Simulation summary

CaRh2O6 (P-31m) by r2SCAN -> spin polarisation near the Fermi level -97.30 %, largest spin moment on one atom 0.976 μB
ScTiTa2O8 (P2), on the lattice of LuScTa2O8 by PBEsol+DMFT -> largest lasting moment of a d shell in the paramagnet 0.954 μB, largest instantaneous moment of a d shell 1.309 μB
monoclinic Rb4CdZnSn2 (No. 12) by SG4 (remark: without LO-TO splitting) -> highest zone-center phonon 217 cm-1
SnO2 (C2/m) by r2SCAN -> elastic Debye temperature 421.9 K [measured: SnO2 (P42/mnm): Debye temperature = 570 K]
cubic SbGaH6 (No. 225) by r2SCAN -> volume 13 Å³/atom
cubic Li6PO5I (No. 216) by PBEsol -> hole mass (harmonic mean over directions) 3.052 m_e
monoclinic YScC3N6 (No. 8) by DD-PBE0 -> theoretical smallest direct gap 3.752 eV, median energy of the optical transitions 8.161 eV
tetragonal Ge2Si (No. 139) by PBEsol -> theoretical band gap 0.0 eV
Rb2InBiCl6 (Fm-3m) by r2SCAN -> onset of strong absorption (10 per μm) 2.122 eV, reflectance at 589 nm 20.32 %, refractive index at 589 nm 2.547, extinction coefficient at 589 nm 0.451, refractive index at 193 nm 1.518, extinction coefficient at 193 nm 0.847
Mo (Im-3m), -2.25% biaxial strain in the (111) plane by spline MEAM (force field) -> volume 16 Å³/atom [measured: unstrained Mo (Im-3m): volume = 15.58 Å³/atom (diffraction)]
rhombohedral Na2ScInCl6 (No. 146), ε_[1-100] = +0.75%, uniaxial by HSEsol -> theoretical band gap 3.6 eV
monoclinic Rh2Co2PtAl5 (No. 12) by PET-OMat-S (machine-learned potential) -> volume 13 Å³/atom
tetragonal V8W (No. 139) by PET-OMAD-S (machine-learned potential) -> formation energy 0.0 eV/atom
monoclinic SnGe (No. 12), biaxially strained by +1.6% in the (001) plane, cell otherwise fixed by vdW-DF2 -> density of states within about 0.2 eV of the Fermi level 0.058 states/eV per atom
orthorhombic YPd (No. 63) by PBEsol -> theoretical band gap 0.0 eV
Rb2SnH5F (I4mm) by r2SCAN -> bulk modulus 16 GPa
trigonal ScInAlN3 (No. 156) by LDA (remark: doubtful: it includes the strain energy of another functional's geometry) -> formation energy -1.4 eV/atom
monoclinic K2Fe2AlGaH12 (No. 5), (001) plane strained biaxially by +3% by PBEsol -> energy relative to the unstrained cell 3.748 meV/atom, mean in-plane stress, positive in tension 2.149 GPa
tetragonal Li2CdGeS4 (No. 121) by PET-MAD-S 1.6 (machine-learned potential) -> elastic constant C44 24.61 GPa, Poisson's ratio (Hill average) 0.306, longitudinal speed of sound in a polycrystal 4.667 km/s, transverse speed of sound in a polycrystal 2.465 km/s, elastic Debye temperature 296.7 K
rhombohedral In4AlP4Sb (No. 160) by MACE-MPA-0 (machine-learned potential) -> volume 27 Å³/atom
rhombohedral In6GaSb7 (No. 146) by SevenNet-l3i5+D3(BJ) (machine-learned potential) -> volume 34 Å³/atom
In8As3Sb5 (C222) by SevenNet-l3i5 (machine-learned potential) (remark: without LO-TO splitting) -> highest zone-center phonon 122 cm-1
monoclinic Co3Ag4Cu (No. 10), (001) plane strained biaxially by +1.5% by MS0 -> magnetic moment 0.8 μB/atom
hexagonal MgAuBi (No. 194) by TASK -> density of states within about 0.2 eV of the Fermi level 0.375 states/eV per atom